Calculated properties

Q: What does PBE give for Cd$_2$SSe in #8 (Cm configuration, 44% heteroatomic pairs)?
A: The length of lattice vector a is 15.84 Å, the unit-cell parameter b is 4.293 Å, the lattice constant c is 10.22 Å, the calculated density is 4.994 g/cm3, the average nearest-neighbor distance is 2.601 Å and the ∠(a, c) of the conventional cell is 105.3 °.

Task: estimate the PET-OMAD-S (machine-learned potential) result for Sn2CGe in P-4m2 (at 6 GPa) (remark: without LO-TO splitting).
Answer: highest optical phonon frequency at Γ 531 cm-1

Task: estimate the PBEsol result for O$_6$SnSr$_2$Ti in #123 (at p = 9 GPa).
Answer: volume per atom 12.0 Å³ per atom

Task: estimate the PBEsol result for ScLuIn2O6 in I-42m.
Answer: volume per atom 12.7 Å³ per atom

Task: estimate the MACE-MPA-0 (machine-learned potential) result for HfO$_6$Sr$_2$Zr in #25.
Answer: volume per atom 14.6 Å³ per atom

Q: What does PBEsol give for hexagonal pentaniobium trisilicide (-3% (11$\bar{2}$0) biaxial strain)?
A: The E$_{strained}$ − E$_{unstrained}$ is 34.41 meV atom⁻¹ and the mean in-plane stress σ$_∥$ (positive = tensile) is -11.47 GPa.

Task: estimate the PBEsol result for Al$_2$GaInP$_4$ in #8 (-4.5% (001) biaxial strain).
Answer: m$_e$* 0.34 m_e

Task: estimate the PET-MAD-S 1.6 (machine-learned potential) result for Al$_6$TaW in #123 (remark: without LO-TO splitting).
Answer: highest optical phonon frequency at Γ 381 cm-1

Q: What does PET-OMat-S (machine-learned potential) give for CoNi$_4$Si$_{10}$ in #71 (-3% (100) biaxial strain)?
A: The volume per atom is 12.7 Å³ per atom.

Q: What does GFN1-xTB (tight binding) give for palladium (Pd) in #225 (+1% uniaxial deformation along [111])?
A: The E$_{strained}$ − E$_{unstrained}$ is 0.243 meV atom⁻¹ and the tension-positive uniaxial stress is 0.624 GPa.

Task: estimate the mBJ result for AlN$_2$Sc in #156 (in the unit cell of InAlN$_2$).
Answer: calculated minimum direct band gap 3.852 eV

Q: What does PBE0 give for GeO$_8$Sn$_3$ in #121 (at p = 10 GPa)?
A: The calculated electronic band gap is 3.83 eV.

Q: What does PBE give for magnesium metavanadate (MgV$_2$O$_6$) in #12 (at p = 10 GPa)?
A: The ε(0) is 10.5.

Q: What does PBE give for GePtZr in #216?
A: The calculated minimum direct band gap is 1.772 eV.

Task: estimate the PBEsol result for AlAsInSb in #156.
Answer: ΔH$_f$ -0.17 eV atom⁻¹

Q: What does r²SCAN give for F$_{10}$ORb$_2$V$_2$ in #13?
A: The total magnetic moment per atom is 0.00 Bohr magnetons per atom.

Task: estimate the PBEsol result for half-Heusler BiLiMg.
Answer: G$_{Hill}$ 22.68 GPa, E$_{VRH}$ 55.72 GPa, elastic constant C$_{11}$ 58.78 GPa, elastic constant C$_{12}$ 21.94 GPa and elastic constant C$_{44}$ 26.06 GPa

Task: estimate the HSE06@PBE result for BaO$_6$PbZr$_2$ in #6 (remark: doubtful: the step to a band edge, which was taken from another method's bands, may not hold here).
Answer: calculated electronic band gap 4.75 eV

Task: estimate the r²SCAN result for Ni4SiGe3 in Pm (-2.4% biaxial strain in the (100) plane).
Answer: distance from silicon to the furthest atom in its first coordination sphere 2.394 Å and relative change in the (100) interplanar spacing 2.659 %

Task: estimate the MACE-MPA-0 (machine-learned potential) result for CuZn$_4$ in #12.
Answer: G$_{Hill}$ 32.73 GPa and E$_{VRH}$ 86.43 GPa

Q: What does PBEsol give for CuPt-type As$_2$GaIn (-1.5% (0001) biaxial strain)?
A: The length of lattice vector a is 4.097 Å, the lattice constant c is 20.61 Å, the calculated density is 5.558 g/cm3, the average nearest-neighbor distance is 2.493 Å, the d$_{min}$(As–first shell) is 2.455 Å and the distance from arsenic to the furthest atom in its first coordination sphere is 2.626 Å.

Q: What does HSE06@PBE give for GaO$_2$Tl in #227 (at p = 5 GPa)?
A: The calculated electronic band gap is 3.60 eV.

In the lab, WSSe (R3m) shows an optical gap of 1.77 eV (film, 1 layer, 295 K, micro-photoluminescence peak).
Q: What does PBE0@PBE give for WSSe in R3m (+0.75% biaxial strain in the (0001) plane)?
A: The calculated electronic band gap is 1.89 eV.

Q: What does revPBE give for MnOsTi$_2$ in #225 (at p = 3 GPa)?
A: The total magnetic moment per atom is 0.11 Bohr magnetons per atom.